Computed values

ZnPSe3 [R-3] / PBEsol+D3(BJ) / calculated energy band gap: 1.3 eV
2H-WS2 [P63/mmc], -4.5% uniaxial strain along [1-100] / r2SCAN+rVV10 / E_strain: 30.39 meV/atom / applied uniaxial stress (σ > 0 for tension): -12.14 GPa
GaAl2N3 [#156], -2% uniaxial strain along [0001] / hybrid DFT (HSE06) / calculated energy band gap: 4.4 eV; vs expt.: GaAl2N3 (alloy, P63mc): band gap = 4.87 eV (film, optical transmittance and reflectance)
MgHgZn2Se4 [P3m1] / GLLB-SC / electron effective mass m*: 0.11 m₀